DFT results

At the DFT (PBE) level, ordered Ba0.5Sr0.5O (R-3m) shows a lattice parameter a of 3.822 Å, a lattice constant c of 18.80 Å, a D_calc of 5.383 g/cm3, an average nearest-neighbor distance ⟨d_NN⟩ of 2.679 Å, a minimum distance from Ba to its nearest neighbors of 2.765 Å and a first-shell Ba bond distance (max.) of 2.765 Å.
According to PBE+rVV10L, rock-salt InN (Fm-3m) (started as rocksalt) (remark: doubtful: it includes the strain energy of another functional's geometry) has an E − E_ZB of 161.0 meV atom⁻¹.
According to DFT-LDA, ordered In0.25Al0.75As (P-4m2) (remark: without LO-TO splitting) has a highest phonon wavenumber at q = 0 (without LO–TO splitting) of 382 1/cm.
Experiment gives Ge3N4 (phase not stated) a formation enthalpy of -15.1 kcal/mol (298 K). According to RPBE, α-Ge3N4 (remark: doubtful: it includes the strain energy of another functional's geometry) has an E_form of 0.14 eV/atom.
At the DFT (PBE) level, SnInCu6 (P4/mmm) shows a volume per atom of 14.5 Å^3/atom.
According to revPBE, ordered Sc0.25Ga0.5Al0.25N (Pm) (uniaxial [010] strain of +2%) (remark: doubtful) has a hole conductivity effective mass (directional harmonic mean) of 4.707 m₀.
At the SevenNet-0 (machine-learned potential) level, Hf2VTiSi4 (Pm) (remark: without LO-TO splitting) shows a highest phonon wavenumber at q = 0 (without LO–TO splitting) of 428 1/cm.
At the r²SCAN+rVV10 level, ScCl3 (R-3) ((0001) in-plane biaxial strain of +4.5%, no out-of-plane cell relaxation) (remark: doubtful) shows an electron band mass of 7.24 m₀.
According to SevenNet-0 (machine-learned potential), NiPdRhFe (Pmmm) (remark: doubtful: it relaxed to a cell whose proportions differ from the given one's by over 8%; without LO-TO splitting) has a highest phonon wavenumber at q = 0 (without LO–TO splitting) of 215 1/cm.
According to SevenNet-0 (machine-learned potential), SnC (P63mc) (biaxially strained by +2% in the (0001) plane) has a volume per atom of 16.9 Å^3/atom.
According to MEAM (force field), rock-salt TiN (uniaxial [110] strain of -0.75%) has an E_strained − E_unstrained of 0.724 meV atom⁻¹ and an applied uniaxial stress (σ > 0 for tension) of -3.268 GPa.
According to PET-MAD-S 1.6 (machine-learned potential), Tl3ClBr2 (P-6m2) (biaxially strained by -1.2% in the (0001) plane) has an E_strained − E_unstrained of 0.793 meV atom⁻¹ and an average in-plane normal stress (+ tensile, − compressive) of -0.295 GPa.
According to DFT (PBEsol), ordered Sn0.2Si0.8C (R3m) (biaxially strained by -1.5% in the (10-10) plane) has a hole conductivity effective mass (directional harmonic mean) of 0.614 m₀, an E_strained − E_unstrained of 8.057 meV atom⁻¹ and an average in-plane normal stress (+ tensile, − compressive) of -7.630 GPa.
According to B3LYP, VTaSc2O8 (I-4) (biaxially strained by -2% in the (001) plane) has a calculated direct band gap of 4.428 eV.
According to DFT (PBEsol), ordered Hf0.5Ti0.5WO4 (Pmmm) (biaxially strained by -2.4% in the (010) plane) has a calculated band-gap energy of 0.00 eV.
At the PET-OMAD-S (machine-learned potential) level, an isolated sheet of MoReTe4 shows an average two-dimensional elastic modulus E_2D of 86.48 N/m.
According to B3LYP, SnSi7Ge8 (P-4m2) (+1.5% shear strain between [001] and [100]) has a calculated direct band gap of 1.457 eV.
In the lab, Pt3Sc2Si2 (Pbam) shows a = 6.349, b = 8.68, c = 4.032 Å (298 K, diffraction, on the paper's own axes). At the DFT (PBE) level, Pt3Sc2Si2 (Pbam) (biaxially strained by +1.5% in the (010) plane) shows a lattice parameter a of 6.511 Å, a cell parameter along the b axis of 8.654 Å, a lattice constant c of 4.128 Å, a D_calc of 10.44 g/cm3, an average nearest-neighbor distance ⟨d_NN⟩ of 2.549 Å and a minimum distance from Pt to its nearest neighbors of 2.412 Å.
According to MACE-MPA-0+D3(BJ) (machine-learned potential), AlGa2P3 (P3m1) (biaxially strained by +2.4% in the (0001) plane) has an E_strained − E_unstrained of 13.12 meV atom⁻¹ and an average in-plane normal stress (+ tensile, − compressive) of 4.220 GPa.
According to DFT (PBEsol), ordered Zr0.5Hf0.5H (Pmm2) has a mean density of states in a window of roughly ±0.4 eV centred on E_F of 0.518 states/eV per atom.
According to HSE06@PBE, Ga2AsCl (Pmn21) (+1% biaxial strain in the (001) plane) has a calculated band-gap energy of 1.36 eV.
When unstrained CuAu3 (Pm-3m) is measured, the volume is 15.76 Å³/atom (diffraction). According to DFT (PBE), L12 CuAu3 (biaxially strained by +1.5% in the (001) plane) has a volume per atom of 16.7 Å^3/atom.
At the DFT (PBEsol) level, an isolated sheet of ordered Sn0.5Ge0.5Se (under an in-plane biaxial strain of +2%) shows a calculated band-gap energy of 1.06 eV.
According to r2SCAN meta-GGA, Ga6AsSb5 (Cm) (+1% biaxial strain in the (001) plane, other dimensions held) has an E_strained − E_unstrained of 2.168 meV atom⁻¹ and an average in-plane normal stress (+ tensile, − compressive) of 1.301 GPa.